- MgZnO2 in Pmn21, under biaxial strain of +1% in the (001) plane: GW (G0W0 from PBE) computed Eg 3.38 eV; vs experiment: Mg0.5Zn0.5O (alloy): band gap 4.5 eV (film, metastable solid solution)
- Fe6PdPt in P4/mmm: DFT (PBEsol) formation energy per atom 0.03 eV/atom
- Pt2Si in I4/mmm: PET-MAD-S 1.6 (machine-learned potential) (remark: doubtful) mean atomic volume 15.4 Å3/atom; vs experiment: volume 15.49 Å³/atom (diffraction)
- CdS in P63/mmc, at 3 GPa: DFT (PBE) lowest ω_opt(Γ) (< 0 if imaginary) 59.77 cm^-1
- Ti2TaRh6Pt3 in Pmm2: DFT (LDA) volumetric mass density 14.71 g/cm³, mean NN distance 2.670 Å, unit-cell parameter a 3.796 Å, b-axis length 3.820 Å, lattice parameter c 11.52 Å, average nearest-neighbor distance at the 12-coordinate Rh site 2.692 Å
- β-Sn3N4: MACE-MPA-0 (machine-learned potential) elastic stiffness constant C44 27.86 GPa
- WMo3S6Se2 in P3m1, under biaxial strain of +1% in the (0001) plane: PET-OMAD-S+D3(BJ) (machine-learned potential) mean atomic volume 17.1 Å3/atom
- TiC in P-6m2: DFT (PBE) formation energy per atom -0.23 eV/atom; vs experiment: TiC (cubic face-centered, Fm-3m): formation enthalpy -43.9 kcal/mol
- Ni2CuSn in Pm-3m: DFT (PBE) mean atomic volume 13.6 Å3/atom; vs experiment: Ni2CuSn (Fm-3m): volume 13.05 Å³/atom (diffraction)
- Fe2GaP in P21: DFT (PBEsol) DOS within ~0.2 eV of EF 0.778 states/eV per atom, spin polarization near the Fermi level -73.31 %, highest spin magnetic moment among all atomic sites 1.076 μ_B
- Cu4OS in P-43m, uniaxially strained by +2% along [111]: r2SCAN+rVV10 mean atomic volume 15.7 Å3/atom
- VC in Fm-3m, on the lattice of TiC: DFT (PBE) computed Eg 0.00 eV; vs experiment: unstrained VC (NaCl type, Fm-3m): band gap 0 eV (a metal, no gap)
- Sr2CaZr3O9 in P4/mmm, at 4.5 GPa: DFT (PBEsol) mean atomic volume 13.7 Å3/atom
- HfNb2CN2 in C2/m: DFT (PBE) DOS within ~0.4 eV of EF 0.332 states/eV per atom
- NaTaSO2 in P4/mmm, under biaxial strain of -2% in the (110) plane: DFT (r2SCAN) (remark: doubtful) hole effective mass (harmonic mean over directions) 1.284 mₑ
- S in P3121: PBE+D3(BJ) elastic stiffness constant C13 11.03 GPa, elastic stiffness constant C33 123.7 GPa, elastic stiffness constant C44 11.75 GPa, VRH Poisson's ratio 0.259; vs experiment: S (amorphous, glassy): Poisson's ratio 0.379 (273 K)